{"compound": "Cd₂OS", "space_group": "I4̄2d", "system": "(110) face, 7.7 Å thin film", "method": "DFT-PBEsol", "CBM depth below vacuum [eV]": 4.84}
{"compound": "SrMg₂Ag₂Sn₂", "space_group": "R3̄m", "system": "(101̄0) face, 4.1 Å thin film", "method": "DFT-PBEsol", "surface formation energy [J/m^2]": 0.90}
{"compound": "Zr₂Ta₃Ir", "space_group": "P6₃/mmc", "method": "DFT (r2SCAN)", "density of states within about 0.4 eV of the Fermi energy [states/eV per atom]": 0.660}
{"compound": "Sr₂CdTeO₆", "space_group": "C2/m", "system": "(010) face, 8.6 Å thin film", "measured": "bulk Sr2CdTeO6 (P21/c): band gap 3.8 eV (powder, diffuse reflectance)", "method": "HSEsol", "calculated band gap [eV]": 2.79}
{"compound": "TiNbMo5", "space_group": "Fmm2", "system": "(100) surface, 7.9 Å film", "method": "HISS", "calculated band gap [eV]": 0.00}
{"compound": "gadolinium pyrosilicate", "space_group": "C2/m", "system": "point defect In_Si, 1-in-6 replacement", "method": "DFT-PBEsol", "a-axis length [Å]": 6.949, "b lattice parameter [Å]": 9.128, "cell length c [Å]": 4.893, "average of the 4 shortest interatomic distances from the doping site [Å]": 2.008, "per-atom volume change ΔV/V0 [%]": 3.501}
{"compound": "Ta3Pt", "space_group": "Pm-3n", "system": "Al substituting for Pt, 1 in 8", "method": "hybrid DFT (HSE06)", "ΔE_sub [eV]": 0.52}
{"compound": "Ni₂AuCu", "space_group": "P4mm", "system": "(110) face, 5.7 Å thin film", "method": "PBEsol+DMFT", "highest long-lived on-site d-electron moment in the paramagnetic (PM) phase [Bohr magnetons]": 0.695, "max. instantaneous d moment [Bohr magnetons]": 1.034, "quasiparticle mass enhancement": 3.994}
{"compound": "In4AlSb5", "space_group": "I-4", "system": "neutral In interstitial, 40-atom cell", "method": "DFT (r2SCAN)", "maximum atomic displacement in the host lattice [Å]": 0.236}
{"compound": "SmNi₄Sn₂", "space_group": "I4/mcm", "method": "MACE-MPA-0 (machine-learned potential)", "E_form [eV/atom]": -0.42}
{"compound": "Zr₃Co₂Cu", "space_group": "P4/mmm", "system": "(110) face, 6.7 Å thin film", "method": "DFT-PBEsol", "surface formation energy [J/m^2]": 1.75}
{"compound": "W₂RhCo", "space_group": "I4/mmm", "system": "point defect Ti_W, 1-in-16 replacement", "method": "DFT-PBEsol", "density of states within about 0.4 eV of the Fermi energy [states/eV per atom]": 0.659}
{"compound": "Pt4Cu", "space_group": "I4/m", "method": "r2SCAN+SOC", "V/N [Å³/atom]": 14.6}
{"compound": "In₄GaAlP₆", "space_group": "P3m1", "system": "point defect As_P (site 4 of 6), 1-in-18 replacement", "method": "HSE06@PBE", "remark": "doubtful", "calculated max. energy gap near EF [eV]": 1.419}
{"compound": "SrRh₂Zn₂", "space_group": "I4/mmm", "system": "(100) face, 10.6 Å thin film", "method": "DFT-PBEsol", "density of states within about 0.2 eV of the Fermi energy [states/eV per atom]": 0.700}
{"compound": "Sn₄OF₆", "space_group": "P2₁2₁2₁", "system": "(010) face, 10.7 Å thin film", "method": "HISS+SOC", "remark": "doubtful: it includes the strain energy of another functional's geometry", "surface formation energy [J/m^2]": 0.09}